Computed values

We ran GGA-PBEsol on tetragonal Cd5SeTe4 (I4/mmm, no. 139) (-2% uniaxial strain along [110]) and found that its mean transverse strain is 0.512 %.
We ran GGA-PBE on orthorhombic Bi6Fe2Sm5 (Pbam, no. 55) and found that its lattice constant a is 11.99 Å, its lattice constant b is 14.62 Å and its lattice constant c is 4.413 Å.
When In4SiO8 (C2/m) is calculated with r²SCAN, the mean electron effective mass is 0.25 electron masses.
When monoclinic Sn2Mg2S3Se (Cm, no. 8) is calculated with SevenNet-l3i5 (machine-learned potential), the volume is 22.7 Å³ per atom.
When a two-dimensional structure of WS2 (-1% biaxial strain in its plane) is calculated with WC, the ionization potential is 5.68 eV.
We ran PET-MAD-S 1.6 (machine-learned potential) on orthorhombic NbTaSb2 (Imm2, no. 44) (remark: without LO-TO splitting) and found that its highest zone-center phonon frequency is 239 cm⁻¹.
We ran MACE-MPA-0+D3(BJ) (machine-learned potential) on trigonal Cd3Se2Te (P3m1, no. 156) (+2% biaxial strain in the (0001) plane) and found that its energy relative to the unstrained cell is 5.422 meV/atom and its mean in-plane stress, positive in tension is 1.387 GPa.
When hexagonal MoHfN2 (P-6m2, no. 187) is calculated with r²SCAN, the volume is 12.6 Å³ per atom.
When monoclinic Re2W2Se7Te (Pm, no. 6) is calculated with PBE+D3(BJ), the volume is 20.4 Å³ per atom.
When trigonal GaAuSe2 (P3m1, no. 156) is calculated with LDA, the density of states within about 0.2 eV of the Fermi level is 0.308 states/eV per atom and the mean Fermi velocity is 3.443 10⁵ m/s.
When tetragonal VO (I4/mmm, no. 139) is calculated with LAK, the volume is 10.5 Å³ per atom. In the lab, VO (Fm-3m) shows a volume of 8.74 Å³/atom (diffraction).
We ran GGA-PBE on orthorhombic Nb3W2 (Fmmm, no. 69) (+1% biaxial strain in the (001) plane) and found that its theoretical band gap is 0.00 eV.